{"compound": "(110) tetragonal Ta5Ru surface", "space_group": "P4/mmm, #123", "system": "11.3 Å slab", "method": "DFT (r2SCAN)", "mean density of states in a window of roughly ±0.2 eV centred on E_F [states/eV per atom]": 0.885}
{"compound": "scheelite-type CaMoO4", "space_group": "I41/a", "method": "DD-RSH-CAM", "theoretical largest E_g near the Fermi energy [eV]": 6.762, "theoretical HOMO-LUMO gap [eV]": 6.762, "lab value": "band gap = 4.76 eV (single crystal, optical absorption edge)"}
{"compound": "(11-20) hexagonal Ba4IrCuZn2 surface", "space_group": "P-6m2, #187", "system": "11.1 Å slab", "method": "hybrid DFT (HSE06)", "electron work function [eV]": 2.48}
{"compound": "(11-20) rhombohedral MgPbSe2 surface", "space_group": "R3m, #160", "system": "6.0 Å slab", "method": "hybrid DFT (HSE06)", "mean NN distance [Å]": 2.659, "film thickness t from the outermost nuclear positions [Å]": 4.739, "min. internuclear distance [Å]": 2.570}
{"compound": "Fe4Pt3Ni", "space_group": "P4/mmm", "system": "(110) surface, 9.4 Å film", "method": "DFT (LDA)", "electron work function [eV]": 4.88}
{"compound": "Np4AsP3", "space_group": "Im-3m", "method": "AM05", "remark": "doubtful: it includes the strain energy of another functional's geometry", "mixing enthalpy with respect to Pm-3m NpAs and Pm-3m NpP [meV/atom]": 14.27}
{"compound": "cubic V3W", "space_group": "Fm-3m, #225", "system": "neutral H in an interstitial position, 32-site supercell", "method": "DFT (r2SCAN)", "maximum change in position of a host atom [Å]": 0.092}
{"compound": "(11-20) trigonal Mg2PbF6 surface", "space_group": "P-31m, #162", "system": "10.6 Å slab", "method": "DFT (r2SCAN)", "specific surface energy [J m⁻²]": 0.64}
{"compound": "Pt3Ni", "system": "(100) film, about 8 Å thick, with V for the outermost Ni", "method": "WC", "theoretical band-gap energy [eV]": 0.00}
{"compound": "(110) tetragonal ordered ScSe0.8S0.2 surface", "space_group": "I4/m, #87", "system": "12.0 Å slab", "method": "hybrid DFT (HSE06)", "mean density of states in a window of roughly ±0.2 eV centred on E_F [states/eV per atom]": 0.348}
{"compound": "cubic LaYRu4", "space_group": "F-43m, #216", "method": "r2SCAN+SOC", "mean density of states in a window of roughly ±0.4 eV centred on E_F [states/eV per atom]": 1.246}
{"compound": "orthorhombic BaIr2Sn2", "space_group": "Cmme, #67", "method": "DFT (LDA)", "mean density of states in a window of roughly ±0.4 eV centred on E_F [states/eV per atom]": 0.618}
{"compound": "(11-20) rhombohedral Rb4BeP2 surface", "space_group": "R-3m, #166", "system": "14.4 Å slab", "method": "sX-LDA", "ionisation energy [eV]": 2.64}
{"compound": "(10-10) rhombohedral MgVN2 surface", "space_group": "R-3m, #166", "system": "5.8 Å slab", "method": "DFT (r2SCAN)", "specific surface energy [J m⁻²]": 2.47}
{"compound": "In3GaP4", "space_group": "I-42m", "system": "(100) surface, 11.5 Å film", "method": "DFT-PBEsol", "electron affinity [eV]": 4.03}
{"compound": "Sc3Zn7Ga2", "space_group": "C2/m", "system": "Cd substituting for Ga, 1 in 6", "method": "HSE12s", "mean density of states in a window of roughly ±0.4 eV centred on E_F [states/eV per atom]": 0.495}
{"compound": "tetragonal Cu5SnAs", "space_group": "P4/mmm, #123", "system": "P substituting for As, 1 out of 4", "method": "MACE-MPA-0 (machine-learned potential)", "remark": "doubtful: it relaxed to a cell whose proportions differ from the given one's by over 8%", "substitution energy [eV]": -0.40}
{"compound": "tetragonal La5InTe4", "space_group": "I4/m, #87", "system": "Se substituting for Te, 1 out of 16", "method": "DFT (r2SCAN)", "mean density of states in a window of roughly ±0.4 eV centred on E_F [states/eV per atom]": 0.486}
{"compound": "rhombohedral potassium metaniobate", "system": "Sc substituting for Nb, 1 out of 7", "method": "DFT-PBEsol", "substitution energy [eV]": 2.65}
{"compound": "LaAgO", "space_group": "P4/nmm", "system": "(100) surface, 10.0 Å film", "method": "hybrid DFT (HSE06)", "electron affinity [eV]": 2.17}
{"compound": "ZrTi2SnS8", "space_group": "P3m1", "system": "Cl substituting for S (site 2 of 8), 1 in 24", "method": "r2SCAN+rVV10", "remark": "doubtful", "total magnetic moment per cell [μB]": 0.471, "maximum atom-resolved spin moment [μB]": 0.075}
{"compound": "(110) monoclinic Ag8Zn2Ga surface", "space_group": "C2/m, #12", "system": "7.8 Å slab", "method": "DFT-PBEsol", "mean density of states in a window of roughly ±0.2 eV centred on E_F [states/eV per atom]": 0.293}
{"compound": "tetragonal TiRhPtZn", "space_group": "I-4m2, #119", "system": "Mn substituting for Rh, Mn doping level: 20%", "method": "hybrid DFT (HSE06)", "mean density of states in a window of roughly ±0.4 eV centred on E_F [states/eV per atom]": 0.291, "spin polarization around the Fermi energy [%]": -0.10, "total magnetic moment per cell [μB]": 3.302, "maximum atom-resolved spin moment [μB]": 4.196}
{"compound": "rhombohedral ordered In0.6Al0.4P0.6Sb0.4", "space_group": "R3m, #160", "method": "DFT-PBEsol", "remark": "without LO-TO splitting", "maximum zone-center phonon frequency (no LO-TO splitting) [cm^-1]": 414}
{"compound": "IrCoGe2", "space_group": "P4/mmm", "method": "PET-OMat-S (machine-learned potential)", "E_f [eV/atom]": 0.00}
{"compound": "(010) orthorhombic InBiTe surface", "space_group": "Pnma, #62", "system": "6.7 Å slab", "method": "DFT-PBEsol", "specific surface energy [J m⁻²]": 0.50}
{"compound": "tetragonal Sc2ZrGa2", "space_group": "P4/mbm, #127", "system": "Zn substituting for Ga, 1 out of 12", "method": "hybrid DFT (HSE06)", "mean density of states in a window of roughly ±0.4 eV centred on E_F [states/eV per atom]": 0.798}
{"compound": "(110) monoclinic Ag2PdO2 surface", "space_group": "C2/m, #12", "system": "11.3 Å slab", "method": "hybrid DFT (HSE06)", "theoretical band-gap energy [eV]": 1.18}
{"compound": "monoclinic ordered Cd1.5Zn0.5SnO4", "space_group": "Pm, #6", "system": "neutral Sn vacancy (site 2 of 2), 28-site supercell", "method": "vdW-DF2", "total magnetic moment per cell [μB]": 4, "maximum atom-resolved spin moment [μB]": 0.614}
{"compound": "HfZrTi2Ni4Si4", "space_group": "Cm", "method": "SevenNet-l3i5 (machine-learned potential)", "remark": "doubtful: it relaxed to a cell whose proportions differ from the given one's by over 8%", "compression modulus [GPa]": 164}
{"compound": "orthorhombic W4RuIr3", "space_group": "Fmm2, #42", "method": "DFT-PBEsol", "E_f [eV/atom]": -0.23}
{"compound": "orthorhombic beryllium silicon nitride", "system": "Nb substituting for Si, 1 out of 8", "method": "DFT-PBEsol", "total magnetic moment per cell [μB]": 1}